First-principles data

## cubic palladium diselenide
PBE results
calculated energy gap: 0.00 eV
lab value: PdSe2 (layered pentagonal, Pbca): band gap = 0.5 eV (optical transmission and reflection)

## corundum-type gallium sesquioxide
GLLB-SC results
calculated energy gap: 4.87 eV
lab value: band gap = 5.1 eV (α, corundum)

## PbCO3 (lead(II) carbonate), (010)-cut slab, ca. 8 Å thick
HSE06@PBE results
calculated energy gap: 5.12 eV

## ordered Ga0.5Al1.5O3(11-20) surface (space group R-3), 4.8 Å thick
PBE results
calculated energy gap: 2.92 eV
lab value: Ga0.5Al1.5O3 (alloy, R-3c): band gap = 7.88 eV (film, XPS energy-loss onset)

## ordered In0.5Ga0.5Se0.5Te0.5 (space group P3m1), 2D sheet, N = 3 layers
LDA results
calculated energy gap: 0.86 eV

## Y3In2Al2GaN8 (space group Cm)
mBJ results
calculated energy gap: 2.21 eV

## KGaF4 (potassium tetrafluorogallate) (space group I-4m2), (100) surface, 11.2 Å thick
PBEsol results
calculated energy gap: 4.90 eV

## Co-Al compound CoAl3 (space group Pm-3m), (111) surface, 8.7 Å thick
PBEsol results
calculated energy gap: 0.00 eV